DFT results

formula; space group; experimental value; functional; atomic volume [Å^3/atom]
CaSnS2; P4/mmm; -; PET-OMat-S (machine-learned potential); 24.3
KLuS2; R-3m; volume = 24.61 Å³/atom (301 K, diffraction); CHGNet 0.3.0 (machine-learned potential); 25.2
TaNbRuCo3; R3m; -; r2SCAN; 13.6
MoIr; R-3m; MoIr (Pmma): volume = 14.64 Å³/atom (diffraction); MS0; 14.5